PET-OMat-S (machine-learned potential) gives a neutral Pb vacancy in PbBr2 [P63mc] (24-atom cell, Br-rich) (remark: doubtful: it includes the strain energy of another functional's geometry) a formation energy of 0.6 eV.
PBEsol+D3(BJ) gives Ge1 O4 Sn1(100) surface [Pmn2_1] (9.3 Å slab) (remark: doubtful: it includes the strain energy of another functional's geometry) a surface energy of 2.0 J/m2.
PBE predicts that the C_{N} defect (next to 6 Al) in scandium aluminum nitride (ScAl3N4) [Pm-3m] (on 1 of 16 sublattice sites) has a lattice constant a of 4.231 Å, a mean distance from the doped site to its 6 nearest neighbours of 2.100 Å and a change in volume per atom of 0.911 %.
PBEsol gives In2 N1 P1(100) surface [Pmn2_1] (7.6 Å slab) an ionization potential of 5.3 eV.
PET-OMat-S (machine-learned potential) gives As3 Ga2 In2 P1 [Fmm2] a volume of 26 Å³/atom.
PBEsol gives the Hf-Re compound HfRe2 [P6_3/mmc] a formation energy of -0.4 eV/atom.
PBE+D3(BJ) gives TiAsCl [P3m1] an elastic constant C13 of 10.96 GPa, an elastic constant C33 of 49.76 GPa and an elastic constant C44 of 14.06 GPa.
LDA predicts that C3 Si2(001) surface [C2/m] (8.4 Å slab) (remark: doubtful: it includes the strain energy of another functional's geometry) has a surface energy of 1.8 J/m2.
PBE+D3 gives Ge1 Si1 Sn2(001) surface [C2/m] (H-terminated 22.5 Å slab) an ionization potential of 4.3 eV.
PBE+D3(BJ) gives a sheet of Bi1 Cl1 Te1 [P6_3mc] (4 layers thick) a mean distance to the nearest neighbour of 2.970 Å, a height between the outermost atoms of 22.14 Å and a mean spacing of the layers of 6.248 Å.
r²SCAN+rVV10 gives a neutral N vacancy in WC-type NbN [P-6m2] (36-atom cell) a density of states within about 0.4 eV of the Fermi level of 0.180 states/eV per atom.
PBE gives Nb2 P2 S1 Se1 [C2] (remark: doubtful: the average over energy may be far from the value at the Fermi level itself, and can even change the other way) a density of states within about 0.4 eV of the Fermi level of 0.512 states/eV per atom.
PBE predicts that Al2 Ge2 O7 [C2/c] has a volume of 12 Å³/atom. In experiments on it, the volume is 11.39 Å³/atom (diffraction).
PBE predicts that the (001) surface of tetragonal WSi2 [I4/mmm] (7.9 Å film) has a mean distance to the nearest neighbour of 2.564 Å, a distance between the film's outermost nuclei of 6.404 Å and a shortest distance between two atoms of 2.563 Å.
AM05 gives the Co-Au-Cu-In compound CoAuCuIn [F-43m] (remark: doubtful) a magnetic moment of 0.2 μB/atom.
PBE predicts that a sheet of niobium tungsten oxide (NbWO4) [Cm] (1L) has a density of states within about 0.2 eV of the Fermi level of 0.329 states/eV per atom.